Computed values

CdHgS2 in P3m1 was studied in PBE0, where its calculated smallest valence-to-conduction band gap at the same k-point equals 1.926 eV.
GaBNP in P3m1 was studied in revPBE, where its calculated smallest valence-to-conduction band gap at the same k-point equals 0.570 eV.
Within PBE0@PBE, GaAl$_3$P$_2$As$_2$ in P$\bar{4}$m2 is found to have a calculated smallest valence-to-conduction band gap at the same k-point of 2.818 eV.
When unstrained NaBr (NaCl structure, Fm-3m) is measured, the band gap is 7.5 eV. Within GW (G₀W₀@LDA), NaCl-type NaBr (ε_[001] = -2%, uniaxial) is found to have a calculated smallest valence-to-conduction band gap at the same k-point of 6.579 eV.
Within LDA, ordered AlP$_{0.5}$Sb$_{0.5}$ in P3m1 (biaxial ε$_∥$ = -1.5%, (0001) plane) is found to have a calculated smallest valence-to-conduction band gap at the same k-point of 0.263 eV.
ordered In$_{0.25}$Al$_{0.75}$As in P$\bar{4}$3m was studied in r²SCAN, where its calculated smallest valence-to-conduction band gap at the same k-point equals 1.897 eV.
Experimentally, LiI (rock salt, Fm-3m) has a band gap of 6.1 eV (mostly low-temperature values). lithium iodide (LiI) in P6$_3$/mmc was studied in PBE+D3(BJ), where its calculated smallest valence-to-conduction band gap at the same k-point equals 4.455 eV.
In experiments on SrS (Fm-3m), the smallest direct gap is 4.83 eV (NaCl structure, 2 K, at X). Within PBE, rock-salt SrS in Fm-3m is found to have a calculated smallest valence-to-conduction band gap at the same k-point of 2.960 eV.
Within PBEsol, ZnSiN$_2$ in R3m (biaxial ε$_∥$ = +3%, (11$\bar{2}$0) plane) is found to have a calculated smallest valence-to-conduction band gap at the same k-point of 0.405 eV.
As measured, TlI (Cmcm) has a band gap of 2.8 eV. Within HSE06@PBE, orthorhombic TlI is found to have a calculated smallest valence-to-conduction band gap at the same k-point of 2.628 eV.
Within PBEsol, ordered Mg$_{0.75}$Zn$_{0.25}$O in I4/mmm (under biaxial strain of +3.6% in the (001) plane, other dimensions fixed) is found to have a calculated smallest valence-to-conduction band gap at the same k-point of 3.074 eV.
ordered In$_{0.5}$Al$_{0.5}$Sb in P$\bar{4}$m2 (at the lattice parameters of GaAlSb$_2$) was studied in HSE06, where its calculated smallest valence-to-conduction band gap at the same k-point equals 1.707 eV.
Experimentally, LiZnAs (F-43m) has a band gap of 1.51 eV. half-Heusler LiZnAs was studied in GW (G₀W₀@PBEsol), where its calculated smallest valence-to-conduction band gap at the same k-point equals 1.411 eV.
In the lab, CsCl (Pm-3m) shows a band gap of 8.3 eV. α-CsCl in Pm$\bar{3}$m was studied in PBEsol0, where its calculated smallest valence-to-conduction band gap at the same k-point equals 7.275 eV.
BeZnSeTe in R3m (under biaxial strain of -3% in the (0001) plane, other dimensions fixed) was studied in HSE06@PBE, where its calculated smallest valence-to-conduction band gap at the same k-point equals 2.524 eV.
Within PBE0, MgHgS2 in P-4m2 (-1% uniaxial strain along [001]) is found to have a calculated smallest valence-to-conduction band gap at the same k-point of 2.861 eV.
Within GW (G₀W₀@PBE), hafnium nickel germanide (HfNiGe) in F$\bar{4}$3m is found to have a calculated smallest valence-to-conduction band gap at the same k-point of 1.975 eV.
Experiment gives SiC (F-43m) a smallest direct gap of 6.0 eV (cubic, 300 K). 3C-SiC was studied in GW (G₀W₀@PBE), where its calculated smallest valence-to-conduction band gap at the same k-point equals 5.610 eV.
When MgZnO2 (alloy, P63mc) is measured, the band gap is 4.5 eV (film). MgZnO2 in P4/mmm (-1.2% biaxial strain in the (001) plane) was studied in PBE, where its calculated smallest valence-to-conduction band gap at the same k-point equals 3.032 eV.
When TlInS2 (monoclinic layered, C2/c) is measured, the smallest direct gap is 2.28 eV (300 K, optical measurements). Within PBEsol, TlInS$_2$-III (remark: doubtful: the gap is so narrow that the bands may be crossed or inverted) is found to have a calculated smallest valence-to-conduction band gap at the same k-point of 1.145 eV.
Within HSE06@PBE, marcasite-type RuAs$_2$ (biaxial ε$_∥$ = -0.75%, (100) plane) is found to have a calculated smallest valence-to-conduction band gap at the same k-point of 1.312 eV.
α-BeSO$_4$ (biaxial ε$_∥$ = -1.2%, (001) plane) was studied in HSE06@PBE, where its calculated smallest valence-to-conduction band gap at the same k-point equals 9.294 eV.
AlBP$_2$ in P$\bar{4}$m2 was studied in GW (G₀W₀@PBE), where its calculated smallest valence-to-conduction band gap at the same k-point equals 1.486 eV.
cubic CsGeBr$_3$ in Pm$\bar{3}$m was studied in PBE, where its calculated smallest valence-to-conduction band gap at the same k-point equals 0.738 eV.
antifluorite K2Se in Fm-3m was studied in GW (G₀W₀@PBE), where its calculated smallest valence-to-conduction band gap at the same k-point equals 3.948 eV.
Experimentally, NaI (Fm-3m) has a band gap of 5.9 eV (at an uncertain temperature). sodium iodide (NaI) in Fm$\bar{3}$m was studied in HSE06@PBE, where its calculated smallest valence-to-conduction band gap at the same k-point equals 4.656 eV.
antifluorite Rb$_2$S in Fm$\bar{3}$m was studied in GW (G₀W₀@PBE), where its calculated smallest valence-to-conduction band gap at the same k-point equals 4.006 eV.
Measurements on unstrained ZnO (P63mc) find a band gap of 3.2 eV (300 K). wurtzite ZnO in P63mc (-1% biaxial strain in the (0001) plane) was studied in PBE, where its calculated smallest valence-to-conduction band gap at the same k-point equals 0.786 eV.
Experiment gives In0.5Ga0.5N (alloy, wurtzite, P63mc) a band gap of 1.75 eV (film, 295 K, optical absorption). Within PBE0, ordered In$_{0.5}$Ga$_{0.5}$N in P3m1 (at the lattice parameters of InAlN$_2$) is found to have a calculated smallest valence-to-conduction band gap at the same k-point of 2.264 eV.
B3N2As in I-4m2 was studied in AM05, where its calculated smallest valence-to-conduction band gap at the same k-point equals 0.830 eV.
Within GW (G₀W₀@PBEsol), InBN2 in P-4m2 is found to have a calculated smallest valence-to-conduction band gap at the same k-point of 1.675 eV.
In the lab, SnO2 (P42/mnm) shows a band gap of 3.7 eV (rutile). Within r2SCAN+D3(BJ), rutile SnO$_2$ is found to have a calculated smallest valence-to-conduction band gap at the same k-point of 1.806 eV.